Calculations on orthorhombic La3 Lu1 Se6 (#58) with HSE06 yield a calculated VBM–CBM gap of 1.07 eV. In experiments on it, the band gap is 1.26 eV (powder, diffuse reflectance). With DD-r²SCANH with spin-orbit coupling, we obtain for rhombohedral Al4 Cd1 P4 Se1 (#160) a calculated VBM–CBM gap of 2.47 eV. With PBEsol, we obtain for LaMn4Si2 (Cmmm) a calculated VBM–CBM gap of 0.00 eV. Calculations on monoclinic Mg15 S8 Sn1 Te8 (#5) with HSEsol yield a calculated VBM–CBM gap of 2.10 eV. With HSE06, we obtain for orthorhombic Hf7 Mn1 O32 Zr8 (#42) a calculated VBM–CBM gap of 3.56 eV. With r²SCAN+rVV10, we obtain for tetragonal Ag2 F4 Pd1 (#139) a calculated VBM–CBM gap of 1.89 eV. Calculations on triclinic Li1 Na3 O5 W1 (#2) with an optimally tuned hybrid with spin-orbit coupling yield a calculated VBM–CBM gap of 6.09 eV. Calculations on Ag2CdSnTe2Se2 (Fmm2) with HSE06 yield a calculated VBM–CBM gap of 0.41 eV. With r²SCAN, we obtain for orthorhombic Hf1 N48 W23 (#21) a calculated VBM–CBM gap of 0.00 eV. Calculations on cubic Mg1 Si23 (#223) with HSE06 yield a calculated VBM–CBM gap of 0.14 eV. With HSE06, we obtain for cubic Cd1 O4 Sr3 (#221) a calculated VBM–CBM gap of 1.89 eV. Calculations on tetragonal Ag8 Al1 Ba16 O32 Sc7 (#139) with HSE06 yield a calculated VBM–CBM gap of 3.17 eV. Calculations on cubic Cd2 O4 Ti1 (#227) with HSE06 yield a calculated VBM–CBM gap of 3.93 eV. Calculations on orthorhombic Au1 La4 Te3 (#65) with HSE06 yield a calculated VBM–CBM gap of 0.00 eV. Calculations on MgAl2O4 spinel (#227) with HSE06 yield a calculated VBM–CBM gap of 7.18 eV. With HSE06, we obtain for tetragonal Ga2 P4 Si1 Zn1 (#121) a calculated VBM–CBM gap of 2.16 eV. With HSE06, we obtain for monoclinic Li7 O16 W5 (#8) a calculated VBM–CBM gap of 0.65 eV. With r²SCANh, we obtain for Sc7In24GaS48 (R3) a calculated VBM–CBM gap of 2.33 eV. With r²SCAN, we obtain for thortveitite-type Cd2As2O7 a calculated VBM–CBM gap of 2.54 eV. Calculations on monoclinic Mn1 Pt2 Se6 (#12) with r²SCAN+rVV10 yield a calculated VBM–CBM gap of 0.26 eV. With r²SCAN, we obtain for La4Ga2O9 cuspidine a calculated VBM–CBM gap of 4.34 eV. Calculations on rhombohedral Sb2 Te3 (#166) with HSE06+D3 yield a calculated VBM–CBM gap of 0.20 eV. As measured, it has a band gap of 0.3 eV (rhombohedral). Calculations on zinc-blende MgSe (F-43m) with evGW0 yield a calculated VBM–CBM gap of 4.82 eV. In the lab, it shows a band gap of 4.05 eV (zinc blende, 300 K). Calculations on PbAs2O6 (P-31m) with an optimally tuned hybrid with spin-orbit coupling yield a calculated VBM–CBM gap of 4.33 eV.